Simulation summary

With GGA-PBEsol, we obtain for monoclinic Ag1 Ba2 Cu3 O4 (space group C2/m) a cell volume per atom of 16.5 Å³ per atom.
Calculations on monoclinic Au1 Cl1 I2 Na4 (space group P2/m) with r2SCAN+D4 yield an orientationally averaged effective hole mass (harmonic average) of 0.812 m0 and a highest Γ-point phonon frequency of the simulation cell of 198.3 cm-1.
Calculations on tetragonal Bi1 O2 S1 Sc1 (space group P4mm) with GGA-PBEsol yield a calculated direct band gap of 2.532 eV.
Calculations on tetragonal N1 Zr2 (space group P4₂/mnm) with SG4 yield a N(E) within ~0.2 eV of E_F of 0.507 states/eV per atom.
With PET-OMAD-S (machine-learned potential), we obtain for tetragonal Ca1 Ga4 Pt3 (space group P4/mmm) a shear modulus (VRH average) of 16.87 GPa, a VRH-averaged elastic modulus E of 48.07 GPa, a C11 of 117.5 GPa, a C12 of 90.58 GPa, a C13 of 108.4 GPa and a C33 of 146.9 GPa.
Calculations on tetragonal ordered Zr₀.₅Ti₀.₅PtSi (space group P-4m2) (-3% (001) biaxial strain) with LAK yield a cell volume per atom of 17.8 Å³ per atom.
With SevenNet-0 (machine-learned potential), we obtain for tetragonal ordered Zn₀.₈Cd₀.₂S₀.₆Se₀.₄ (space group I4mm) a cell volume per atom of 20.0 Å³ per atom.
In the lab, ZnSe (F-43m) shows an electronic permittivity of 5.9 and a refractive index of 2.4 (mean value). Calculations on zinc-blende ZnSe (space group F-43m) with GGA-PBEsol (remark: doubtful) yield an orientationally averaged electronic relative permittivity ε_r,∞ of 7.431 and a zero-frequency electronic refractive index (directional average) of 2.726.
Calculations on cubic Al1 Pt1 Si1 (space group F-43m) with r²SCAN yield a calculated density of 8.523 g cm⁻³, an avg. NN distance r_NN of 2.511 Å, an a of 5.798 Å and a mean bond length between the Al site and its 4 nearest neighbours of 2.511 Å.
In experiments on InVO4 (Cmcm), the volume is 13.53 Å³/atom (diffraction). With PBEsol+U, we obtain for InVO4 (space group I41/a) a cell volume per atom of 11.1 Å³ per atom.
With r2SCAN+D3(BJ), we obtain for monoclinic Hf1 S4 Se2 Sn2 (space group Cm) a cell volume per atom of 24.1 Å³ per atom.
With HSE, we obtain for In2Al2PSb2As (space group Pmm2) a mean Sb–neighbor distance (4 nearest neighbors) of 2.708 Å.
Calculations on tetragonal Ni1 Si2 Ti1 (space group P4/nmm) with r²SCAN yield a ρ(300 K) of 26.0 μΩ cm.
With r²SCAN, we obtain for monoclinic Al2 Ni1 (space group P2₁/m) a ρ(300 K) of 21.3 μΩ cm.
With TM, we obtain for rhombohedral ordered In₀.₅Al₂.₅N₂P (space group R3) an orientationally averaged effective hole mass (harmonic average) of 0.778 m0.
Calculations on rhombohedral Al4 As4 Hg1 Se1 (space group R3m) with PET-OMat-S (machine-learned potential) yield a shear modulus (VRH average) of 33.92 GPa, a VRH-averaged elastic modulus E of 85.97 GPa, a C11 of 110.6 GPa, a C12 of 37.55 GPa, a C13 of 32.09 GPa and a C33 of 130.2 GPa.